DFT results

## CdHg3Se3Te in R3m
PET-MAD-S 1.6 (machine-learned potential) results
atomic volume: 31 A^3/atom

## PdSi$_2$ in Fm$\bar{3}$m, cubic
LAK results
atomic volume: 16 A^3/atom

## Zr$_2$Cu$_4$Se$_3$S$_3$ in Cm, monoclinic, -1.5% equibiaxial strain in (001)
PET-MAD-S 1.6 (machine-learned potential) results
atomic volume: 20 A^3/atom

## InAg$_2$Ba$_2$ in Immm, orthorhombic
PET-MAD-S 1.6 (machine-learned potential) results
atomic volume: 32 A^3/atom

## B$_5$N$_2$P$_2$As in Cm, monoclinic
r²SCAN+SOC results
atomic volume: 10 A^3/atom

## K3AlGa2O6 in C2/m
HSE06 results
atomic volume: 12 A^3/atom

## BaSr3H4N4 in Imm2
LDA results
atomic volume: 15 A^3/atom

## Ti4AlC2Se in P-6m2
r2SCAN results
atomic volume: 14 A^3/atom

## DyAlO3 in R-3c
SevenNet-0 (machine-learned potential) results
atomic volume: 10 A^3/atom

## NbTe2Br2 in P-1
rev-vdW-DF2 results
atomic volume: 30 A^3/atom

## HgNa$_2$Cs$_2$As$_2$ in R$\bar{3}$m, rhombohedral
LDA results
atomic volume: 35 A^3/atom

## BiSbSe$_3$ in P2$_1$/m, monoclinic
HSE06 results
atomic volume: 31 A^3/atom

## rock-salt SnAs in Fm-3m, at 3 GPa
PBEsol results
atomic volume: 22 A^3/atom

## Zn$_2$SrBa$_3$As$_2$Sb$_2$ in Pm, monoclinic
MACE-MPA-0 (machine-learned potential) results
atomic volume: 35 A^3/atom

## D022 Pd$_3$V
vdW-DF2 results
atomic volume: 16 A^3/atom
measured: volume = 14.34 Å³/atom (diffraction)

## SnCdPb$_3$S$_5$ in R3m, rhombohedral
r2SCAN results
atomic volume: 25 A^3/atom